crystal; space group; system; experiment; method; remark; result
Al1 Cd3 O6 Sc1; No. 160; under 8 GPa pressure; -; MACE-MPA-0 (machine-learned potential); without LO-TO splitting; highest phonon wavenumber at q = 0 (without LO–TO splitting) 671 cm^-1
Rb2MnSnS4; I-42m; -; -; N12; -; E_form -0.69 eV atom⁻¹
Ag1 Al1 O4 Si1; No. 82; -; -; r2SCAN+rVV10; -; volume per atom 13.2 Å3/atom
Ba1 Bi1 Li1; No. 194; -; -; PET-MAD-S 1.6 (machine-learned potential); without LO-TO splitting; highest phonon wavenumber at q = 0 (without LO–TO splitting) 308 cm^-1
Au2ZnSiS4; I-4; -; -; SCAN; doubtful: it includes the strain energy of another functional's geometry; E_form -0.43 eV atom⁻¹
chalcopyrite AgGaS2; No. 122; uniaxial [110] strain of +1.2%; unstrained AgGaS2 (I-42d): volume 21.15 Å³/atom (diffraction); MACE-MPA-0 (machine-learned potential); -; volume per atom 22.3 Å3/atom
Ga1 Nb1 Ru3 Ti1; No. 38; uniaxial [001] strain of +1.5%; -; r²SCAN; -; "N(E) within ~0.2 eV of EF 0.169 states/eV per atom; E(ε) − E(0) 2.751 meV atom⁻¹; uniaxial tensile stress (negative in compression) 4.067 GPa"
Cl1 H2 Lu1 Se2; No. 11; -; -; HSE; -; calculated electronic band gap 2.76 eV